{"formula": "full-Heusler Fe2MnGe", "xc": "r²SCAN", "atomic volume [Å^3/atom]": 12.1}
{"formula": "ZrOSe", "sg": "P213, No. 198", "xc": "r²SCANh", "atomic volume [Å^3/atom]": 16.6}
{"formula": "Zr4Pd2N", "sg": "Fd-3m", "xc": "r²SCAN", "atomic volume [Å^3/atom]": 17.4}
{"formula": "Fe8Ga", "sg": "I4/mmm, No. 139", "xc": "r²SCAN", "atomic volume [Å^3/atom]": 12.0}
{"formula": "Rb2TiP2", "sg": "Ibam, No. 72", "xc": "optB86b-vdW", "atomic volume [Å^3/atom]": 31.0}
{"formula": "γ-ZrH", "experiment": "volume 13.01 Å³/atom (diffraction)", "xc": "r²SCAN", "atomic volume [Å^3/atom]": 13.1}
{"formula": "Mn16PtCr7O32", "sg": "P-1, No. 2", "xc": "HSE", "atomic volume [Å^3/atom]": 10.9}
{"formula": "BaTa6O16", "sg": "Amm2, No. 38", "xc": "HSE", "atomic volume [Å^3/atom]": 13.1}
{"formula": "ordered CdSe0.5S0.5", "sg": "P-4m2, No. 115", "xc": "r²SCAN", "atomic volume [Å^3/atom]": 27.0}
{"formula": "AgCu2AsTe4", "sg": "I-42m, No. 121", "xc": "r²SCAN+rVV10", "atomic volume [Å^3/atom]": 27.5}
{"formula": "Y4TeS2", "sg": "R-3m, No. 166", "xc": "r²SCAN+rVV10", "atomic volume [Å^3/atom]": 25.4}
{"formula": "Rb3Au3In", "sg": "C2/m, No. 12", "xc": "r²SCAN", "atomic volume [Å^3/atom]": 33.3}
{"formula": "CuHg2AlTe4", "sg": "Pmn21", "xc": "r²SCAN+rVV10", "atomic volume [Å^3/atom]": 30.6}
{"formula": "Pd5Au7", "sg": "C2/m, No. 12", "xc": "r²SCAN+rVV10", "atomic volume [Å^3/atom]": 16.1}
{"formula": "SrPd4Bi2", "sg": "P42/mnm, No. 136", "xc": "r²SCAN", "atomic volume [Å^3/atom]": 21.4}
{"formula": "ThMg2Pd5", "sg": "I4/mmm", "xc": "r²SCAN", "atomic volume [Å^3/atom]": 17.1}